Computed values

tetragonal Ti2CuPb (P4/mmm)
functional: DFT-PBEsol
bulk elastic modulus: 122 GPa

Ca2BiIO6 (R3)
functional: DFT-PBEsol
single-crystal elastic constant C13: 49.76 GPa
single-crystal elastic constant C33: 90.64 GPa
single-crystal elastic constant C44: 30.29 GPa
νH: 0.322
longitudinal sound velocity vl (polycrystalline): 4.620 km/s
polycrystalline transverse sound velocity: 2.366 km/s

orthorhombic CaRhAg (Imma)
functional: DFT-PBEsol
ΔEf: -0.29 eV/atom

tetragonal ScPt2In (P4/mmm)
functional: DFT-PBEsol
single-crystal elastic constant C13: 119.0 GPa
single-crystal elastic constant C33: 254.8 GPa
single-crystal elastic constant C44: 60.54 GPa
ħω_p (directional average): 5.005 eV
Drude plasma frequency for light polarized in the basal plane: 6.007 eV
ωp ∥ c: 1.724 eV

NbV3O10 (Pm)
functional: OFR2
remark: doubtful: it includes the strain energy of another functional's geometry
excess enthalpy over a mechanical mixture of Pmmn V2O5 and Pmmn Nb2O5: 14.12 meV per atom

monoclinic ordered Rb0.5K1.5ZnAsH (Pm), -1.2% uniaxial deformation along [001]
functional: DFT-PBEsol
remark: without LO-TO splitting
top zone-centre optical mode: 1302 1/cm

rhombohedral AlB3As4 (R3m)
functional: DFT-PBEsol
average volume per atom: 15.7 Å³/atom

tetragonal VTiSi (P4/nmm)
functional: hybrid DFT (HSE06)
calculated energy band gap: 0.00 eV

monoclinic Au5Zn (P2/m)
functional: PET-MAD-S 1.6 (machine-learned potential)
highest Γ-point phonon frequency of the simulation cell: 150.2 1/cm

Cr2MoRh6Pt3 (C2/m)
functional: SevenNet-0 (machine-learned potential)
arithmetic mean of the Voigt and Reuss shear moduli: 64.53 GPa
Young's modulus (Voigt–Reuss–Hill average): 177.9 GPa
highest Γ-point phonon frequency of the simulation cell: 210.2 1/cm
νH: 0.379
longitudinal sound velocity vl (polycrystalline): 4.951 km/s
polycrystalline transverse sound velocity: 2.189 km/s

monoclinic Zr4Fe2Ni2Bi3Sb (C2)
functional: hybrid DFT (HSE06)
average volume per atom: 19.3 Å³/atom

YCuS2 (P3m1)
functional: DFT-PBEsol
average volume per atom: 19.5 Å³/atom
lab value: YCuS2 (Pnma): volume = 21.06 Å³/atom (diffraction)